First-principles data

HSE06 run on CaCd2Sb2 (P-3m1) finished: calculated energy band gap = 0.81 eV
HSE06 run on TlSb4F13 (I-4) finished: calculated energy band gap = 5.98 eV
HSE06 run on NaAu(IO3)4 (P1) finished: calculated energy band gap = 3.60 eV; vs experimental value: band gap = 2.6 eV
r2SCAN run on KCrFeP2 (P4/nmm) finished: calculated energy band gap = 0.00 eV
HSE06 run on CdInGaS4 (R3m) finished: calculated energy band gap = 1.39 eV; vs experimental value: CdInGaS4 (phase not stated): band gap = 2.58 eV (single crystal, 20 K, indirect, optical absorption edge)
PBE run on Sc3MgNi2B4 (Pmmm) finished: calculated energy band gap = 0.00 eV
HSE06 run on Ba2PbTiO6 (Fm-3m) finished: calculated energy band gap = 3.10 eV
HSE06 run on KNaSO4 (Cc) finished: calculated energy band gap = 7.08 eV
HSE06 run on Hg3GaAsSCl4 (P6_3mc) finished: calculated energy band gap = 3.56 eV
HSE06 run on TlTa2O4F3 (I4/mcm) finished: calculated energy band gap = 4.09 eV
r2SCAN run on VMoNi4 (Pmmm) finished: calculated energy band gap = 0.00 eV
HSE06 run on Hg2SnSe4 (Pmn21) finished: calculated energy band gap = 1.08 eV
PBEsol run on Ca5Pd3O12 (P-62m) finished: calculated energy band gap = 0.00 eV
r2SCAN run on Fe2As (diiron arsenide) (P4/nmm) finished: calculated energy band gap = 0.00 eV; vs experimental value: band gap = 0 eV (metallic, no gap)
r2SCAN run on Cs3AuSn4 (P-4m2) finished: calculated energy band gap = 0.58 eV
HSE06 run on PbCl2-type barium bromide chloride (Pnma) finished: calculated energy band gap = 5.61 eV
HSE06 run on RbAgPSe3 (C2/m) finished: calculated energy band gap = 1.85 eV
r2SCAN run on HfCoAl (Pnma) finished: calculated energy band gap = 0.00 eV
r2SCAN+U run on Rb2KCrO4 (P-1) finished: calculated energy band gap = 0.55 eV
HSE06 run on Ti3Rh3Sb2As (Imm2) finished: calculated energy band gap = 1.50 eV
HSE06 run on YbClF (P4/nmm) finished: calculated energy band gap = 3.23 eV
PBE run on NbReNi2B2 (Pmn2_1) finished: calculated energy band gap = 0.00 eV
HSE06 run on HfOSe (P2_13) finished: calculated energy band gap = 3.41 eV
r2SCAN+rVV10 run on CsSnBrCl2 (P4/mbm) finished: calculated energy band gap = 0.81 eV; vs experimental value: CsSnBrCl2 (alloy, Pm-3m): band gap = 2.42 eV (diffuse reflectance)